Computed values

When cubic LiTiRhPb (space group No. 216) (pressurized to 2.5 GPa) is calculated with DD-r2SCANH, the calculated E_gap is 1.41 eV.
We ran PBEsol on monoclinic LSO (space group No. 15) and found that its V/N is 11.1 Å³ per atom. Experiment gives Lu2SiO5 (P21/c) a volume of 12.04 Å³/atom (diffraction).
When tetragonal Y3Zn2Al (space group No. 123) is calculated with PBEsol, the V/N is 22.1 Å³ per atom.
We ran r2SCAN on Na4SeS (space group P4/mmm) and found that its average lattice thermal conductivity at 300 K is 4.144 W/m-K, its lattice thermal conductivity κ_⊥ (normal to c) at 300 K is 4.163 W/m-K, its c-axis κ_lat at 300 K is 4.105 W/m-K and its Tr(κ_L)/3 at 300 K with zero isotopic mass variance is 4.182 W/m-K.
When tetragonal CaAuCuGe2 (space group No. 119) is calculated with SevenNet-0 (machine-learned potential), the ΔE_f is -0.41 eV atom⁻¹.
We ran HSE06+D3(BJ) on monoclinic vanadium pentafluoride (space group No. 9) (pressurized to 0.5 GPa) and found that its calculated direct gap E_g,dir is 5.451 eV.
We ran HSE06 on monoclinic Cu2CoSiS4 (space group No. 7) (remark: not the ground state) and found that its mass per unit volume is 3.902 g/cc, its average nearest-neighbour interatomic distance is 2.204 Å, its lattice constant a is 6.133 Å, its unit cell dimension b is 6.407 Å, its c is 9.616 Å and its ∠(a, c) of the conventional cell is 129.6 °. In the lab, Cu2CoSiS4 (tetragonal, I-42m) shows a density of 3.9764 g/cm³ (calculated from X-ray cell).
When tetragonal CsNa2BN2 (space group No. 139) is calculated with MS1, the calculated direct gap E_g,dir is 3.050 eV.
When rhombohedral SrAl2TiO6 (space group No. 148) is calculated with rigid-ion Morse (force field), the lowest Γ-point phonon frequency excluding acoustic modes (imaginary reported as negative) is 110.2 1/cm.
When C11b Ti2Pd is calculated with r2SCAN (remark: without LO-TO splitting), the highest optical phonon frequency at Γ is 316 1/cm.
When orthorhombic CsVTe3 (space group No. 20) is calculated with HSE06, the lowest Γ-point phonon frequency excluding acoustic modes (imaginary reported as negative) is 25.85 1/cm.
When orthorhombic CrMo2Fe6Si3 (space group No. 71) is calculated with OFR2, the density of states within about 0.4 eV of the Fermi energy is 0.757 states/eV per atom, the spin polarization around the Fermi energy is 76.73 % and the largest atomic spin magnetic moment is 1.693 μ_B.